Simulation summary

crystal & symmetry & system & theory & volume [Å³/atom] & experiment \\
\hline
Th2P2SeS & #11 & at p = 1 GPa & GGA-PBEsol & 21.4 & - \\
GaAl3N4 & P-43m & - & PET-OMat-S (machine-learned potential) & 10.9 & - \\
simple cubic Sb & - & - & GGA-PBE & 29.8 & volume = 31.55 Å³/atom (diffraction) \\
LiTlSnP2 & #115 & - & GGA-PBE & 27.5 & - \\
VMo4 & Fmmm & - & PET-OMAD-S (machine-learned potential) & 14.9 & - \\
Sn2GeSiO8 & #47 & - & PET-OMAD-S (machine-learned potential) & 10.5 & - \\
Ti2MoAlC2 & #186 & at p = 2.5 GPa & GGA-PBE & 12.3 & - \\
HSe & #92 & - & SevenNet-l3i5+D3(BJ) (machine-learned potential) & 16.0 & - \\
AuBr & #216 & - & RPBE+D3 & 30.3 & AuBr (I41/amd): volume = 27.85 Å³/atom (diffraction) \\
In2GaP3 & #156 & - & GFN1-xTB (tight binding) & 24.9 & - \\
face-centered cubic Ag & - & - & GGA-PBE & 17.8 & volume = 17.05 Å³/atom (293 K, diffraction) \\
AgLiZnS2 & #119 & - & DFT-LDA & 16.2 & - \\
SiBr4 & P21/c & +1.5% biaxial strain in the (100) plane & r2SCAN+D3(BJ) & 34.2 & unstrained SiBr4 (P21/c): volume = 33.91 Å³/atom (147 K, diffraction) \\
cubic GeTe & Fm-3m & - & DFT-LDA & 25.5 & volume = 26.81 Å³/atom (diffraction) \\
HgZnTe2 & R3m & - & GGA-PBEsol & 31.2 & - \\
AuNaTe4 & #13 & - & r2SCAN meta-GGA & 33.5 & - \\